At the DD-r2SCANH+SOC level, monoclinic BeMgCd2Te4 (space group Cm) shows a computed electronic band gap of 2.40 eV.

According to HSE, cubic TaMn4Ru (space group F-43m) ((111) in-plane biaxial strain of +1%) (remark: without LO-TO splitting) has a maximum zone-center phonon frequency (no LO-TO splitting) of 382 cm^-1.

According to GGA-PBEsol, tetragonal RbIn4I5 (space group I4/m) has a lowest Γ-point phonon frequency excluding acoustic modes (imaginary reported as negative) of 18.67 cm^-1, a mean electronic dielectric constant ε_∞ of 6.822 and a long-wavelength index of refraction (isotropic average) of 2.612.

According to GGA-PBEsol, tetragonal CuAgHgSnS4 (space group I-4) ((001) in-plane biaxial strain of +1.5%) has a lowest Γ-point phonon frequency excluding acoustic modes (imaginary reported as negative) of 34.00 cm^-1.

At the HSE level, rhombohedral Ga7PAs5Sb (space group R3m) shows a computed electronic band gap of 0.50 eV.

At the GGA-PBEsol level, trigonal YTlGeI6 (space group P312) shows a ΔE_f of -1.07 eV per atom.

At the r²SCAN level, orthorhombic BaCaZnSb2 (space group Cmc21) (remark: without LO-TO splitting) shows a maximum zone-center phonon frequency (no LO-TO splitting) of 227 cm^-1.

According to WC, Nb3Au (space group Pm-3n) has a density of states within about 0.2 eV of the Fermi energy of 1.425 states/eV per atom.

According to r2SCAN+rVV10, monoclinic Cu2CdSiSSe3 (space group Cm) (under uniaxial strain of -0.8% in the [100] direction) has an E_strained − E_unstrained of 0.316 meV per atom and a uniaxial stress (tension positive) of -0.594 GPa.

At the HSE level, Cd3AsBr2Cl (space group Pm) (on the lattice of Cd3SbBr2Cl) shows a computed electronic band gap of 1.69 eV.

According to GGA-PBEsol, pyrite-type SnO2 (+2.25% shear, axes [110] and [001]) (remark: without LO-TO splitting) has a maximum zone-center phonon frequency (no LO-TO splitting) of 632 cm^-1. In experiments on unstrained SnO2 (rutile (cassiterite), P42/mnm), the highest zone-centre phonon is 773 cm⁻¹ (Raman).

According to r2SCAN+rVV10, r-BN (space group R3m) ((0001) in-plane biaxial strain of +0.75%) has an a-axis lattice constant of 2.521 Å, a length of lattice vector c of 9.685 Å, a calculated density of 2.320 g cm⁻³, a mean NN distance of 1.455 Å, a distance from boron to the closest atom in its first coordination shell of 1.455 Å and a maximum first-shell bond length around boron of 1.455 Å. When unstrained BN (r-BN, R3m) is measured, a = 2.504, c = 10 Å (298 K, X-ray structural analysis). When unstrained BN (rhombohedral, R3m) is measured, the density is 2.25 g/cm³.

At the PET-OMat-S (machine-learned potential) level, trigonal Li2AgIrCl6 (space group P-3m1) (remark: doubtful: the cell is unstable against strain in DFT) shows an elastic stiffness coefficient c11 of 18.12 GPa, an elastic stiffness coefficient c12 of 12.49 GPa, an elastic stiffness coefficient c13 of 3.15 GPa, an elastic stiffness coefficient c33 of 25.85 GPa and an elastic stiffness coefficient c44 of -1.27 GPa.

At the r²SCAN level, Fr2TlIn3Cl6 (space group Amm2) (remark: doubtful: the cells may differ in a second way, such as a distortion that only some of them made, so their differences needn't come from the stated change) shows an ω_max(Γ) of the simulation cell of 171.0 cm^-1.

According to PBEsol on HSE06 bands+SOC, SnPtS4 (space group P-3m1) has an isotropically averaged electron mobility μ_e at room temperature of 101.8 cm²/(V s), a μ_e,ab (300 K) of 119.0 cm²/(V s), a mobility of electrons parallel to the c axis at room temperature of 67.44 cm²/(V s), a longitudinal electron mobility (parallel to stress, 300 K) of 119.0 cm²/(V s), an electron mobility μ_e at room temperature averaged over directions normal to the stress axis of 93.22 cm²/(V s) and a μ_h (300 K, directional average) of 14.70 cm²/(V s).

According to GGA-PBEsol, tetragonal ordered SrI0.5Br1.5 (space group P-4m2) has a K_0 of 29 GPa.

According to HSE, orthorhombic Cu2MgSiSe2Te2 (space group Fmm2) has a lowest Γ-point phonon frequency excluding acoustic modes (imaginary reported as negative) of 52.97 cm^-1.

At the HSE level, monoclinic BaCaPtO3 (space group C2/m) shows a computed minimum direct energy gap of 2.173 eV.

According to r²SCAN, orthorhombic B4P3Sb (space group Amm2) (under uniaxial strain of -0.75% in the [001] direction) has an E_strained − E_unstrained of 0.672 meV per atom and a uniaxial stress (tension positive) of -2.075 GPa.

According to r2SCAN+SOC, monoclinic ZrTa2MoSi2 (space group Cm) has a ΔE_f of -0.55 eV per atom.

At the HISS level, trigonal ordered Si0.4375Ge0.5625 (space group P3m1) shows a computed minimum direct energy gap of 1.307 eV.

At the rVV10 level, trigonal HgB2C8P8 (space group P-3m1) (remark: without LO-TO splitting) shows a maximum zone-center phonon frequency (no LO-TO splitting) of 1383 cm^-1.

According to PET-OMat-S (machine-learned potential), trigonal Nb2TiSiC4 (space group P3m1) has a K_0 of 174 GPa.

At the GGA-PBEsol level, tetragonal Mg2HgZn2Se5 (space group I-4m2) (at a pressure of 1.5 GPa) (remark: doubtful) shows a static k value of 10.9.

According to EAM (force field), MgPd2Ag (space group Fm-3m) has a volume per atom of 17.0 Å3/atom.

According to GGA-PBEsol, rhombohedral Ti2CoAl3 (space group R-3m) (with the lattice vectors of Ti2AgAl3) has a density of states within about 0.2 eV of the Fermi energy of 1.116 states/eV per atom.

At the GGA-PBEsol level, cubic Mg2Ag6B (space group Fm-3m) shows a K_0 of 102 GPa.

At the GGA-PBEsol level, monoclinic Sc2MnNbO7 (space group Cm) (remark: doubtful) shows a hole eff. mass (directional harmonic avg.) of 4.166 m0.

According to r2SCAN+rVV10+SOC, Ta4NiIr7 (space group C2/m) has a volume per atom of 14.8 Å3/atom.

At the PBEsol+DMFT level, hexagonal Ni3SbSn2 (space group P6/mmm) shows a largest long-lived d-shell local moment in the paramagnetic state of 0.054 Bohr magnetons, a maximum instantaneous local moment of a d shell of 0.953 Bohr magnetons and a quasi-particle mass in units of the bare band mass of 1.219.

According to r²SCAN, CaSrICl3 (space group R3m) has a hole eff. mass (directional harmonic avg.) of 1.374 m0.

According to PBEsol+U, rhombohedral Gd6TeO12 (space group R-3) has a computed electronic band gap of 2.48 eV.